DFT results

Within r2SCAN meta-GGA, C1 Ge1 Pb1 Sn1 (#156) is found to have a ΔEf of 0.69 eV/atom.
Within revPBE, Ga2Al3BN6 (P3m1) is found to have an effective mass of electrons of 0.32 m_0.
Ge1 Hf1 Rh1 (#189) (+3% biaxial strain in the (10-10) plane) was studied in PET-OMat-S (machine-learned potential), where its total energy per atom referenced to zero strain equals 22.00 meV atom⁻¹ and its average in-plane normal stress (+ tensile, − compressive) equals 6.737 GPa.
Mo1 Si4 Ti2 W1 (#6) (+2% biaxial strain in the (001) plane) was studied in PET-MAD-S 1.6 (machine-learned potential) (remark: doubtful: it relaxed to a cell whose proportions differ from the given one's by over 8%), where its mean atomic volume equals 14.6 Å^3/atom.
A freestanding sheet of Ge1 Se1 (-1% uniaxial strain in its plane, at right angles to a shortest lattice vector) was studied in DFT (PBEsol), where its ionization energy equals 4.27 eV.
Al1 In1 O5 Zn2 (#194) (-1% biaxial strain in the (0001) plane) was studied in DFT (PBEsol), where its static dielectric constant ε0 equals 10.0.
Al2 Ge2 K1 O8 Rb1 (#143) (+3% biaxial strain in the (0001) plane, other dimensions held) was studied in SevenNet-0 (machine-learned potential), where its total energy per atom referenced to zero strain equals 10.39 meV atom⁻¹ and its average in-plane normal stress (+ tensile, − compressive) equals 3.232 GPa.
Co4 Fe5 Pt1 (#123) was studied in SevenNet-0 (machine-learned potential) (remark: doubtful: it relaxed to a cell whose proportions differ from the given one's by over 8%; without LO-TO splitting), where its maximum zone-center phonon frequency (no LO-TO splitting) equals 252 cm⁻¹.
Within PET-OMAD-S (machine-learned potential), Al1 Sb1 Zn6 (#166) is found to have a ΔEf of 0.11 eV/atom.
Within DFT (PBE), Ba1 Sb6 Zr1 (#12) (+2.4% biaxial strain in the (001) plane) is found to have a total energy per atom referenced to zero strain of 5.042 meV atom⁻¹ and an average in-plane normal stress (+ tensile, − compressive) of 1.015 GPa.
CoCu2Al2 (Imm2) was studied in EAM (force field) (remark: doubtful: it relaxed to a cell whose proportions differ from the given one's by over 8%), where its G_VRH equals 26.49 GPa and its E_Hill equals 72.29 GPa.
Within PBE+D3(BJ), trigonal Te (P3221) is found to have a lattice parameter a of 4.315 Å, a cell parameter along the c axis of 5.973 Å, a density ρ of 6.600 g/cm^3, an average distance from each atom to its closest neighbor of 2.915 Å, a shortest Te–X distance (X in the first shell) of 2.915 Å and a maximum first-shell bond length around tellurium of 2.915 Å. In the lab, Te (P3221) shows a = 4.457, c = 5.927 Å (hexagonal) and a density of 6.24 g/cm³ (hexagonal (trigonal symmetry), 298 K).
Within DFT (PBE), Ti (#229) is found to have a D(E) averaged from about 0.2 eV below to about 0.2 eV above EF of 2.325 states/eV per atom and a mean Fermi velocity ⟨vF⟩ of 2.924 10⁵ m/s.
perovskite HgTiO3 (#167) (+2% uniaxial strain along [1-100]) was studied in AM05, where its theoretical band gap equals 1.33 eV.
SbAuS3 (R3c) (at 0.5 GPa) was studied in DFT-LDA, where its N(EF) equals 0.547 states/eV per atom.
Within PET-OMat-S (machine-learned potential), B5N3As2 (Imm2) (remark: without LO-TO splitting) is found to have a maximum zone-center phonon frequency (no LO-TO splitting) of 991 cm⁻¹.
Within r2SCAN meta-GGA, Al2 C1 N1 Ti4 (#164) is found to have a mean atomic volume of 13.5 Å^3/atom.
Within DFT (PBE), Cd1 Li2 O4 Si1 (#20) (+0.5% uniaxial strain along [001]) is found to have a mean atomic volume of 12.1 Å^3/atom. Measurements on unstrained Cd1 Li2 O4 Si1 (Pnma) find a volume of 11.11 Å³/atom (diffraction).
Si8 Ta1 W3 (#47) (+1% biaxial strain in the (001) plane) was studied in DFT (PBE), where its theoretical band gap equals 0.00 eV.
Within DFT (PBEsol), a freestanding sheet of Br4 Na1 Sb1 is found to have an average distance from each atom to its closest neighbor of 2.813 Å, a geometric thickness (center to center of the outermost atoms) of 3.290 Å, a lattice parameter a of 4.097 Å, a lattice constant b of 7.351 Å and a mean distance d_avg of the 6 nearest atoms from the Na site of 2.957 Å.
Within DFT (PBEsol), defect chalcopyrite CdAl2S4 (#82) (+2.4% biaxial strain in the (110) plane) is found to have an effective mass of electrons of 0.26 m_0.
Within HSE06 hybrid DFT, O3 Pb1 Ti1 (#140) is found to have a theoretical lowest direct bandgap of 2.887 eV.
cotunnite-type PbF2 (+1.2% biaxial strain in the (001) plane) was studied in GLLB-SC, where its effective mass of electrons equals 0.82 m_0.
Within AM05, wurtzite GaN is found to have a mean atomic volume of 11.4 Å^3/atom. Experimentally, GaN (P63mc) has a volume of 11.52 Å³/atom (diffraction).
Within DFT (PBE), Zr3Ga2 (P4/mbm) (+4.5% shear strain between [100] and [001]) is found to have a D(E) averaged from about 0.2 eV below to about 0.2 eV above EF of 1.101 states/eV per atom.
Hf1 Pt1 Si2 (#31) (on the lattice of TiPtSi2) was studied in DFT (PBEsol), where its D(E) averaged from about 0.2 eV below to about 0.2 eV above EF equals 0.290 states/eV per atom.
Ta2N2PCl (Pc) was studied in DFT-LDA, where its theoretical band gap equals 0.00 eV.
Within HSE06@PBE, Ag1 Cs2 I6 Lu1 (#225) (+1.5% shear strain between [110] and [001]) is found to have a theoretical lowest direct bandgap of 3.235 eV.
Fe1 Mn5 Sn2 (#38) was studied in SevenNet-0 (machine-learned potential), where its bulk modulus K equals 72 GPa.
Within r²SCAN+D3(BJ), Ge5 N8 Si1 (#82) is found to have an effective mass of electrons of 0.26 m_0.
Within DFT (PBE), InAlSb2 (P-4m2) (+1% uniaxial strain along [100]) is found to have a theoretical band gap of 0.28 eV.
Within rev-vdW-DF2, Pb1 S1 Se1 Sn1 (#6) is found to have a hole effective mass (harmonic mean over directions) of 0.361 m_0.